TiWMoC$_{2}$ (space group R3m)
functional: r²SCAN
volume: 11.6 Å³/atom

cubic antiperovskite K$_{3}$IO
functional: GLLB-SC
calculated band gap: 4.41 eV

AlBP$_{2}$ (space group P$\bar{4}$m2)
functional: LDA
hole mass (harmonic mean over directions): 0.316 m_e

zinc blende ZnS, -1.5% biaxial strain in the (001) plane
functional: TPSS
volume: 19.5 Å³/atom
observed: unstrained ZnS (F-43m): volume 19.09 Å³/atom (diffraction)

GaAl$_{2}$Sb$_{3}$ (space group P3m1)
functional: GGA-PBEsol
volume: 29.1 Å³/atom

Zr (space group Fm$\bar{3}$m)
functional: GGA-PBEsol
bulk modulus: 97 GPa
observed: Zr (P63/mmc): bulk modulus 89.24 GPa (298 K)

CuAu-ordered GaAs$_{0.5}$P$_{0.5}$
functional: GGA-PBEsol
bulk modulus: 77 GPa

CdS (space group P63mc)
functional: PET-OMAD-S (machine-learned potential)
volume: 24.7 Å³/atom
observed: CdS (F-43m): volume 24.81 Å³/atom (diffraction)

AlB2-type HfB$_{2}$, at 10 GPa
functional: r²SCAN
volume: 9.5 Å³/atom
observed: HfB2 (P6/mmm) at ambient pressure: volume 9.90 Å³/atom (diffraction)

ordered In$_{0.5}$Ga$_{0.5}$P (space group P3m1), +1.2% uniaxial strain along [0001]
functional: PW91
volume: 23.9 Å³/atom

zinc blende CdTe (space group F$\bar{4}$3m), at 3 GPa
functional: GGA-PBE
mean electron mass: 0.07 m_e
observed: CdTe (cubic, F-43m) at ambient pressure: electron mass 0.096 m_e

α-Ta$_{2}$C (space group P$\bar{3}$m1)
functional: GGA-PBEsol
phonon-limited resistivity at 300 K: 14.8 μΩ cm
observed: resistivity 49 μΩ cm (293 K)